Simulation summary

DFT-LDA gives orthorhombic Hf4CN3 [Cmmm] (in the Ti4CN3 lattice) a calculated band gap of 0.00 eV.
GGA-PBEsol predicts that tetragonal Ti2ZrVGe2 [P-4m2] has a calculated band gap of 0.00 eV.
r²SCAN+rVV10 gives ilmenite NiTiO3 [R-3] (remark: not the ground state) a magnetic moment of 0.40 μB per atom. In the lab, it shows a saturation moment per atom of 0.446 μB (in a saturating field, 1.5 K, pulsed-field magnetisation).
r²SCAN gives orthorhombic Ag2AsS3 [Imm2] ((100) in-plane biaxial strain of -1.5%) (remark: doubtful: the average over energy may be far from the value at the Fermi level itself, and can even change the other way) a density of states within about 0.2 eV of the Fermi level of 0.514 states/eV per atom.
PET-OMat-S+D3(BJ) (machine-learned potential) gives trigonal ZrSiC2 [P3m1] (5 GPa) a lowest optical phonon at the zone centre (negative if imaginary) of 151.4 cm⁻¹.
PET-OMat-S (machine-learned potential) predicts that rhombohedral GaAl6P4As3 [R3m] ((11-20) in-plane biaxial strain of -2%) has an energy relative to the unstrained cell of 8.966 meV/atom and a mean in-plane stress, positive in tension of -3.263 GPa.
GGA-PBEsol gives tetragonal AuF [I41/amd] an elastic Debye temperature of 116.6 K.
HSE03 predicts that InAlBP3 [Pmn21] has a calculated smallest direct gap of 1.037 eV.
r²SCAN gives orthorhombic Zr2PtRuSi2 [Pmn21] a calculated band gap of 0.00 eV.
PET-MAD-S 1.6 (machine-learned potential) gives orthorhombic ScNb2Mo [Immm] a formation energy of 0.03 eV per atom.
B3PW91 predicts that cubic HfIrBi [F-43m] (in the HfCoBi lattice) has a calculated band gap of 1.64 eV.
optB88-vdW gives trigonal TaMoSi2C4 [P3m1] (4 GPa) a density of states within about 0.2 eV of the Fermi level of 0.434 states/eV per atom.
HSE gives rhombohedral ordered Mg0.6Zn0.4Se [R-3m] a density of 5.008 g/cm³, a mean distance to the nearest neighbour of 2.695 Å, a lattice constant a of 3.830 Å, a lattice constant c of 46.86 Å and a mean distance from the Se site to its 6 nearest neighbours of 2.708 Å.
PET-OMat-S (machine-learned potential) predicts that hexagonal NbPt3 [P63/mmc] has a shear modulus (Hill average) of 93.43 GPa, a Young's modulus (Hill average) of 247.8 GPa, an elastic constant C11 of 385.0 GPa, an elastic constant C12 of 172.9 GPa, an elastic constant C13 of 160.2 GPa and an elastic constant C33 of 378.7 GPa.
r²SCAN+SOC predicts that orthorhombic ordered Hf0.25Zr0.75Pd2 [Immm] has a volume of 17.1 Å³ per atom.
B3PW91 gives BaTiF6 [R-3m] (-1.2% uniaxial strain along [11-20]) a calculated smallest direct gap of 6.960 eV.
HSE gives hexagonal Ti2S [P63/mmc] (in the Ti2Se lattice) (remark: without LO-TO splitting) a highest zone-center phonon of 301 cm⁻¹.
HSE predicts that CoPt2NiSi2 [R3m] has a calculated band gap of 0.00 eV.
DFT-LDA gives rhombohedral In3Te4 [R-3m] (+0.75% uniaxial strain parallel to [1-100]) a density of states within about 0.2 eV of the Fermi level of 0.248 states/eV per atom, an energy relative to the unstrained cell of 0.305 meV/atom and a uniaxial stress, positive in tension of 0.436 GPa.
PET-MAD-S 1.6 (machine-learned potential) gives trigonal CsPbBiF6 [P312] an elastic constant C44 of 8.27 GPa, a Poisson's ratio (Hill average) of 0.371, a longitudinal speed of sound in a polycrystal of 2.256 km/s, a transverse speed of sound in a polycrystal of 1.022 km/s and an elastic Debye temperature of 117.9 K.
GGA-PBEsol predicts that IrCuZn4Si2 [P-6m2] has a bulk modulus of 138 GPa.
DFT-LDA predicts that Ni2CuAl [I4/mmm] (-0.5% biaxial strain in the (001) plane) has a density of states within about 0.2 eV of the Fermi level of 0.325 states/eV per atom, a mean Fermi velocity of 6.761 10⁵ m/s, an energy relative to the unstrained cell of 0.331 meV/atom and a mean in-plane stress, positive in tension of -0.748 GPa.
r²SCAN predicts that cubic ordered Mo3Ge0.5Si0.5 [Pm-3] has a phonon-limited resistivity at 300 K of 14.3 μΩ cm.
optB88-vdW gives trigonal Nb2C [P-3m1] (-3.6% uniaxial strain parallel to [0001]) a density of states within about 0.2 eV of the Fermi level of 0.549 states/eV per atom, a mean Fermi velocity of 3.203 10⁵ m/s, an energy relative to the unstrained cell of 21.46 meV/atom and a uniaxial stress, positive in tension of -13.25 GPa.